Calculated properties

Q: What does HSE give for rhombohedral NaInSe2 [R-3m, #166] (single point on the r2SCAN geometry)?
A: The theoretical bandgap is 1.84 eV.

Task: estimate the TASK result for rhombohedral Ba3V2O8 [R-3m, #166] (single point on the r2SCAN geometry).
Answer: theoretical bandgap 4.61 eV
Experiment gives it a band gap of 3.57 eV (powder, UV-vis diffuse reflectance).

Q: What does HSE06 with spin-orbit coupling give for cubic LiH [Fm-3m, #225] (single point on the r2SCAN geometry)?
A: The theoretical bandgap is 3.97 eV.

Q: What does r²SCANh give for triclinic Pb2V2O5(SeO3)2 [P-1, #2] (single point on the r2SCAN geometry)?
A: The theoretical bandgap is 3.41 eV.
When Pb2V2O5(SeO3)2 (triclinic) is measured, the band gap is 2.39 eV.